First-principles data

YAuGe (P6₃mc)
functional: r²SCAN + spin-orbit coupling
remark: The undoped crystal's own electrons and holes change the coefficient by 10 μV/K or more up to 10²⁰ per cm³ at 300 K, up to 10²⁰ at 600 K and up to 10²⁰ at 900 K, and the second set's often at heavier doping and lower temperature too. Those values, of which some even have their sign reversed, hang on the overlap, and on giving electrons and holes the same relaxation time. r2SCAN can close a real gap. HSE06 gives these bands no gap
thermopower of the undoped material at 300 K assuming DOS-proportional scattering: 99 μV K⁻¹
thermopower of the undoped material at 600 K assuming DOS-proportional scattering: 62 μV K⁻¹
thermopower of the undoped material at 900 K assuming DOS-proportional scattering: 48 μV K⁻¹

BaY2Si3O10 (P21/m)
functional: DFT-HSE06
optical permittivity ε_opt: 2.93
index of refraction (n): 1.71
optical birefringence: 0.025
sub-gap reflectivity R: 0.069
electronic polarizability: 20.4 Å³ per formula unit

MnB4 (Pnnm)
functional: DFT-r2SCAN
total magnetic moment per atom: 0.00 Bohr magnetons per atom

Rb₂NaAl₆F₂₁ (C2)
functional: DFT-r2SCAN
cell volume per atom: 13.1 A^3/atom
lab value: volume = 13.17 Å³/atom (diffraction)